compound & symmetry & theory & bulk modulus B0 [GPa] & experiment \\
\hline
ordered Cs0.5K0.5Te0.5Se0.5 & P3m1, No. 156 & SevenNet-0 (machine-learned potential) & 10 & - \\
TiCoGe & P63mc & PET-OMat-S (machine-learned potential) & 142 & - \\
MnRuNiGa & F-43m, No. 216 & PBEsol & 210 & - \\
RhIn2 & P-62m, No. 189 & PBEsol & 115 & - \\
Nb4VMn5 & P4/mmm & PET-OMat-S (machine-learned potential) & 207 & - \\
Sb2Se2S & C2/m, No. 12 & rev-vdW-DF2 & 38 & - \\
BeTl2SiTe4 & I-42m, No. 121 & PET-OMat-S (machine-learned potential) & 23 & - \\
YScPd2 & P4/mmm & PET-MAD-S 1.6 (machine-learned potential) & 86 & - \\
BaSn3 & I4/mmm, No. 139 & r²SCAN & 38 & - \\
FeCo3Ni8 & P-31m & MEAM (force field) & 201 & - \\
ordered Mo0.5W0.5Ru2Ni2 & Amm2, No. 38 & PBEsol & 284 & - \\
ZrV2Mn & Immm, No. 71 & r²SCAN & 167 & - \\
Sr4SnP & P4/mmm & SevenNet-0 (machine-learned potential) & 30 & - \\
RbBr (rubidium bromide) & R3m, No. 160 & HSE06 & 12 & RbBr (Fm-3m): bulk modulus 13.8 GPa \\
HfZr5In6 & Immm, No. 71 & MACE-MPA-0 (machine-learned potential) & 103 & - \\
BeZnGe2As4 & I-42m, No. 121 & PBEsol & 72 & - \\
Mo4Mn5CrFe2 & C2/m & PET-OMat-S (machine-learned potential) & 232 & - \\
ordered Ba0.5Sr0.5ZnSi0.5Sn0.5 & P3m1, No. 156 & PBEsol & 46 & - \\
TaV5Cr2 & I4/mmm, No. 139 & MACE-MPA-0 (machine-learned potential) & 213 & - \\
Zr6NbRh5 & Immm, No. 71 & PET-OMat-S (machine-learned potential) & 154 & - \\
MgAl2Nb6C3 & Cm, No. 8 & r²SCAN & 167 & - \\
CsRbBr2F2 & Cmcm & SevenNet-l3i5 (machine-learned potential) & 15 & - \\
Y3PtIn5 & P-62m & PET-OMat-S (machine-learned potential) & 68 & - \\
ordered Hg0.2Zn0.8S0.6Te0.4 & Cm, No. 8 & PBEsol & 61 & - \\
Mg3CdZn2Te6 & Cm, No. 8 & PET-MAD-S 1.6 (machine-learned potential) & 39 & - \\
Ca8AuBi5 & I-4, No. 82 & MACE-MPA-0+D3(BJ) (machine-learned potential) & 42 & - \\
Y2NbVO8 & I-4m2, No. 119 & PET-MAD-S 1.6 (machine-learned potential) & 132 & - \\
ZrPd3Hg4 & I4/mmm, No. 139 & r²SCAN & 114 & - \\
RbAg3Br6 & P1, No. 1 & PBEsol & 14 & - \\
BiSb3Te6 & P21/m, No. 11 & PBEsol & 27 & Bi0.5Sb1.5Te3 (alloy, R-3m): bulk modulus 43.7 GPa (initial sample before powdering, 4 mass% excess Te, ultrasonic) \\
TaCo2NiSi5 & P3m1, No. 156 & PET-OMat-S (machine-learned potential) & 159 & - \\
Al4In2PSb5 & Aem2 & MACE-MPA-0+D3(BJ) (machine-learned potential) & 58 & - \\